DFT results

| Compound | Space group | System | lab value | Theory | Remark | Result |
|---|---|---|---|---|---|---|
| BeZnS2 | P3m1, #156 | - | - | rSCAN | - | electron effective mass 0.47 m_e |
| Nb2C | P-3m1, #164 | at 3 GPa | Nb2C (hcp, P63/mmc) at ambient pressure: resistivity = 65 μΩ cm (298 K) | r²SCAN | - | bulk resistivity at room temperature 22.3 μΩ cm |
| YSc2AlN4 | Cmmm, #65 | - | - | GGA-PBEsol | - | atomic volume 11.3 Å³ per atom |
| rock-salt MgS | Fm-3m, #225 | - | - | HSE06@PBE | - | theoretical bandgap energy 3.90 eV |
| MgCd2S3 | I-4m2, #119 | - | - | HSE06@PBE | - | theoretical bandgap energy 2.69 eV |
| LaScInN3 | I4mm, #107 | - | - | r²SCAN | - | electron effective mass 0.21 m_e |
| K | Im-3m | at 2 GPa | K (Im-3m) at ambient pressure: C12 = 3.1 GPa (300 K), C44 = 1.88 GPa (single crystal, 298 K, adiabatic); K (cubic, Im-3m) at ambient pressure: C11 = 3.7 GPa (single crystal, 295 K) | PET-OMAD-S (machine-learned potential) | - | C11 6.76 GPa; C12 11.01 GPa; C44 -0.23 GPa |
| HfRh3 | Pm-3m, #221 | - | volume = 14.96 Å³/atom (diffraction) | DFT-LDA | - | atomic volume 14.4 Å³ per atom |
| rock-salt SrSe | Fm-3m | -0.75% uniaxial strain along [001] | - | GGA-PBE | doubtful | electron effective mass 0.36 m_e |
| fluorite-type SrCl2 | - | ε_biax = +3% in the (001) plane, all other strains zero | - | GGA-PBEsol | - | average distance from each atom to its closest neighbor 3.049 angstrom; minimum first-shell distance around Cl 3.049 angstrom; maximum first-shell bond length around chlorine 3.049 angstrom |
| Ag | Fm-3m, #225 | - | - | vdW-DF-cx | - | density of states within about 0.4 eV of the Fermi energy 0.273 states/eV per atom |
| ZnTeO4 | P2/c | - | - | r²SCAN | - | theoretical bandgap energy 1.45 eV |
| cubic SrF2 | - | at 5 GPa | - | GGA-PBEsol | - | electron effective mass 0.51 m_e |
| CsLuS2 | R-3m | - | - | GGA-PBEsol | - | electron effective mass 0.42 m_e |
| GeC7 | P-43m | - | - | GGA-PBE | - | theoretical bandgap energy 2.36 eV |
| wurtzite ZnTe | P63mc | +0.8% uniaxial strain along [0001] | unstrained ZnTe (P63mc): volume = 27.59 Å³/atom (diffraction) | bond-order (force field) | - | atomic volume 27.5 Å³ per atom |
| Mo2CGe | P-6m2, #187 | - | - | SevenNet-l3i5 (machine-learned potential) | - | C44 50.76 GPa; Poisson's ratio (Voigt–Reuss–Hill average) 0.349; polycrystalline longitudinal sound velocity 5.744 km s⁻¹; isotropic aggregate V_S 2.768 km s⁻¹; Debye temperature Θ_D from the average sound velocity 391.1 K |
| TaMoN2 | P63/mmc, #194 | - | - | PET-OMat-S (machine-learned potential) | - | atomic volume 10.5 Å³ per atom |
| hexagonal LiO | P63/mmc | +3% biaxial strain in the (11-20) plane, other dimensions held | unstrained LiO (P63/mmc): optical gap = 3.0 eV (powder, 295 K, UV/Vis diffuse reflectance) | GW (G₀W₀@PBE) | - | theoretical bandgap energy 5.11 eV |
| LiAg3 | Pm-3m, #221 | - | - | GGA-PBEsol | - | incompressibility 86 GPa |
| tetragonal PbTiO3 | - | ε_biax = -3% in the (001) plane, all other strains zero | - | GGA-PBEsol | - | average distance from each atom to its closest neighbor 1.974 angstrom; minimum first-shell distance around O 1.777 angstrom; maximum first-shell bond length around oxygen 1.915 angstrom |
| zinc-blende BeSe | F-43m | - | band gap = 4.2 eV | GGA-PBEsol | - | theoretical bandgap energy 2.46 eV |
| InAu2Sb | P-6m2, #187 | - | - | GGA-PBEsol | - | E_f -0.16 eV/atom |
| cubic NiP2 | Pa-3 | - | - | GGA-PBEsol | without LO-TO splitting | highest optical phonon frequency at Γ 475 cm^-1 |